## VTaSe4 (P-6m2)
LDA results
net magnetic moment μ: 0.12 μ_B/atom

## In2S3 (R-3m), biaxial ε_∥ = +1.5%, (0001) plane
r2SCAN+rVV10 results
V/N: 22.8 A^3/atom
lab value: unstrained In2S3 (R-3c): volume = 21.83 Å³/atom (diffraction)

## GeSSe, ultrathin sheet, +2% in-plane biaxial strain
PBEsol results
computed band-gap energy: 0.20 eV

## ordered Zn0.5Cd0.5Te (P-4m2), biaxial ε_∥ = +2.4%, (001) plane
PET-OMat-S (machine-learned potential) results
remark: without LO-TO splitting
highest-frequency Γ mode without LO–TO splitting: 155 cm-1

## zinc-blende InP (F-43m), -1% biaxial strain in the (001) plane
GFN1-xTB (tight binding) results
strain-induced change in total energy: 1.294 meV per atom
mean biaxial stress (tension positive): -0.786 GPa

## Ge5Si9 (Cm)
PET-MAD-S 1.6 (machine-learned potential) results
V/N: 21.0 A^3/atom

## Ta2O5 (I4/mmm)
LDA results
remark: doubtful: it includes the strain energy of another functional's geometry
heat of formation: -2.95 eV/atom
lab value: Ta2O5 (phase not stated): formation enthalpy = -3.011 eV/atom (298 K)

## CsSnClIBr (P4/mmm), uniaxial [100] strain of -1.2%
r2SCAN results
unit cell dimension c: 22.17 Å
volumetric mass density: 4.026 g/cc
mean NN distance: 3.119 Å
minimum first-shell distance around Sn: 2.726 Å
longest center-to-vertex distance in the Sn coordination polyhedron: 3.052 Å
avg. transverse strain ε_T: 0.149 %

## MgSiNSb (P3m1), -1% uniaxial strain along [0001]
RPBE results
strain-induced change in total energy: 0.646 meV per atom
σ_uniaxial (tensile > 0): -0.974 GPa

## tetragonal CaTiO3 (I4/mcm), at the lattice parameters of SrTiO3
LDA results
highest Γ-point phonon frequency of the simulation cell: 790.2 cm-1

## ordered Hf0.5Zr1.5V (Fd-3m)
PBE results
largest on-site spin moment: 0.000 μB

## Pb3SnTi2O9 (P4/mmm)
MACE-MPA-0 (machine-learned potential) results
V/N: 13.0 A^3/atom

## Sc2InN3 (Immm)
PBE results
G_VRH: 117.6 GPa
modulus of elasticity (Hill average): 290.9 GPa
Voigt-Reuss-Hill Poisson ratio ν_VRH: 0.237
longitudinal wave speed c_L in a polycrystal: 7.758 km s⁻¹
aggregate shear-wave velocity V_S: 4.556 km s⁻¹

## In2Ga2N3Sb (Amm2)
PET-OMAD-S (machine-learned potential) results
V/N: 17.3 A^3/atom

## Na6CSe (P-6m2)
PBE results
heat of formation: 0.12 eV/atom

## SnSeTe (P3m1), biaxial ε_∥ = +1%, (0001) plane
PBE+D3(BJ) results
cell length a: 4.161 Å
unit cell dimension c: 5.423 Å
volumetric mass density: 6.643 g/cc
mean NN distance: 2.904 Å
minimum first-shell distance around Te: 2.978 Å
longest center-to-vertex distance in the Te coordination polyhedron: 3.190 Å